Computed values

HSEsol run on Rh2PtAl3 in P4/mmm finished: computed E_gap = 0.00 eV
DFT-r2SCAN run on orthorhombic Ta₃Ir₅ in Amm2, no. 38, under an applied pressure of 3 GPa finished: computed E_gap = 0.00 eV
GW (G0W0@r2SCAN) run on α-SnS, -3% (001) biaxial strain finished: computed E_gap = 1.29 eV [observed: unstrained SnS (Pnma): band gap = 1.07 eV]
DFT (LDA) run on Zr4N3 in I4/mmm finished: computed E_gap = 0.00 eV
DFT (LDA) run on AgAu3C4N4S4 in Pm finished: computed E_gap = 1.24 eV
DFT-HSE06 run on monoclinic RbIF₂ in C2/m, no. 12 finished: computed E_gap = 3.40 eV
PBE0-1/3 run on monoclinic ordered Zn₀.₆Cd₀.₄S₀.₄Te₀.₆ in Cm, no. 8 finished: computed E_gap = 2.64 eV
HISS run on trigonal Ga₆N₂P₃As in P3m1, no. 156, +2% (0001) biaxial strain finished: computed E_gap = 0.00 eV
HSE06+D3(BJ) run on Au2BrI in P-421m, at 0.5 GPa (remark: doubtful: the k-points may have missed a band edge, or a crossing of bands) finished: computed E_gap = 2.54 eV
optB86b-vdW run on rock-salt ScS, -0.75% strain applied along the [001] axis finished: computed E_gap = 0.00 eV [observed: unstrained ScS (Fm-3m): band gap = 0 eV (a metal, no gap)]
DFT-PBEsol run on rhombohedral TlPF₆ in R3̄, no. 148 (remark: doubtful: two programs disagree under PBEsol) finished: computed E_gap = 6.06 eV
GW (G0W0@PBE) run on monoclinic PtTeBr₂ in P2₁/m, no. 11 finished: computed E_gap = 1.79 eV
DFT-HSE06 run on zinc-blende ZnS in F-43m, -3% uniaxial strain along [001] finished: computed E_gap = 3.17 eV [observed: unstrained ZnS (cubic, F-43m): band gap = 3.68 eV (298 K)]
PBEsol+D3 run on cubic Ba₂AuP in Fm3̄m, no. 225 finished: computed E_gap = 0.46 eV
M06-SX run on chalcopyrite ZnSiP₂ in I4̄2d, no. 122 finished: computed E_gap = 1.99 eV [observed: band gap = 2.1 eV (chalcopyrite, earlier experiments on single crystals)]
DFT-PBEsol run on Ga4AlP3As2 in R3m, -1.5% biaxial strain in the (10-10) plane finished: computed E_gap = 1.08 eV